At the r²SCAN level, TiVMoTe4 in Cm shows a volume of 24.4 Å³/atom.

At the r2SCAN+rVV10 level, MgAuIn in F-43m shows a volume of 22.1 Å³/atom.

At the HSE level, MgZnSnO4 in P4122 shows a volume of 11.5 Å³/atom.

According to r²SCAN, LaAs5 in P21/m has a volume of 25.0 Å³/atom.

According to r²SCAN, CuAu5Si in P4/mmm has a volume of 16.9 Å³/atom.

At the r²SCAN level, BaTeS3 in Pnma shows a volume of 29.1 Å³/atom.

According to r2SCAN+rVV10, Ta5W4 in I4/mmm has a volume of 16.8 Å³/atom.

At the r²SCAN level, Mg2Ag3 in I4/mmm shows a volume of 17.8 Å³/atom.

According to GGA-PBEsol, ordered TiGe0.75Si0.25 in P21/m has a volume of 15.3 Å³/atom.

According to r²SCAN, Zr3C2N in Immm has a volume of 12.7 Å³/atom.

According to r²SCAN, Ba2SrWO6 in C2/m has a volume of 15.8 Å³/atom.

At the r²SCAN level, vanadium tetrafluoride (VF4) in P21/c shows a volume of 12.8 Å³/atom. As measured, VF4 (P21/c) has a volume of 12.83 Å³/atom (diffraction).

According to r2SCAN+rVV10, C-type lutetia has a volume of 13.8 Å³/atom. As measured, Lu2O3 (Ia-3) has a volume of 14.04 Å³/atom (diffraction).

At the r²SCAN level, AgSc8In7F48 in R-3 shows a volume of 15.0 Å³/atom.

At the r²SCAN level, ordered Mg0.8Cd0.2Ag in P4/mmm shows a volume of 18.1 Å³/atom.

According to r²SCAN, ScAg4 in I4/m has a volume of 17.8 Å³/atom. In experiments on it, the volume is 17.58 Å³/atom (diffraction).